DFT results

orthorhombic Sr2CuF6 (space group No. 64) by r2SCAN+U+rVV10 => B0 76 GPa
orthorhombic W3O8 (space group No. 65) by DFT (r2SCAN) => volume per atom 11.4 A^3/atom
D022-MgAl3 (space group I4/mmm) by DFT (PBEsol) => E_f 0.01 eV/atom
Cu3Mo2O9 (space group P-1) by DFT (r2SCAN) => B0 48 GPa
tetragonal Ta2Si (space group No. 140), no spin by DFT (r2SCAN) => volume per atom 16.0 A^3/atom
tetragonal Ag2CuVTe4 (space group No. 111) by r2SCAN+rVV10 => B0 26 GPa
trigonal La3PN5 (space group No. 156) by r2SCAN+rVV10 => B0 115 GPa
orthorhombic Ba4AsS2 (space group No. 63) by DFT (r2SCAN) (remark: the magnetic order is undecided) => magnetic moment per atom 0.14 μB/atom
PbO (space group P4/nmm) by DFT (r2SCAN) => theoretical density 8.74 g/cm^3, signed distance to the hull of all other phases (positive above) -196 meV per atom, cohesive energy 4.08 eV/atom [experiment: density = 9280 kg/m³ (litharge, α), cohesive energy = 3.4214 eV per atom (red, 0 K)]
hexagonal Zr2VMn3 (space group No. 194) by DFT (r2SCAN) (remark: the magnetic order is undecided) => largest local moment 2.99 Bohr magnetons, saturation magnetization 0.47 T, abs((N_↑ − N_↓)/(N_↑ + N_↓)) at EF 22 %
hexagonal Cu2ZrSn(10-12) slab (space group No. 194) by DFT (r2SCAN) => surface energy σ 1.50 J/m^2
MgGa2Se4 (space group I-4) by G0W0 from r2SCAN, before the exciton => computed G₀W₀ quasiparticle gap (excitonic effects neglected) 3.42 eV
Tl2HgSnTe4 (space group I-42m) by r2SCAN+rVV10 => volume per atom 32.5 A^3/atom [experiment: volume = 31.54 Å³/atom (175 K, diffraction)]
La3RuIn (space group P63/mmc) by r2SCAN, harmonic => frequency of the lowest-lying optic mode at the Brillouin-zone centre (r²SCAN, imaginary taken as negative) 13 1/cm, r2SCAN maximum zone-center phonon frequency without the nonanalytic correction 160 1/cm, r2SCAN minimum phonon frequency ω_min over cell-doubling modes (< 0 if imaginary) 17 1/cm, largest imaginary phonon frequency (r2SCAN, given as negative, 0 if none) 0 1/cm, upper limit of the r2SCAN phonon spectrum 160 1/cm, mode-averaged phonon frequency ω_avg from the r2SCAN meta-GGA 82 1/cm
anti-Ruddlesden-Popper Ca4Sb2O by GW (G0W0 from HSE06) => computed bandgap 2.18 eV
monoclinic AsS2 (space group No. 4) by a photovoltaic cell's simulation (drift-diffusion, with HSE06's gap and AMSET on r2SCAN's bands) => PCE under solar illumination 12.0 %, FF (solar illumination) 79 %, short-circuit current density Jsc normalized to solar irradiance 120 mA/W, Voc under sunlight 1.27 V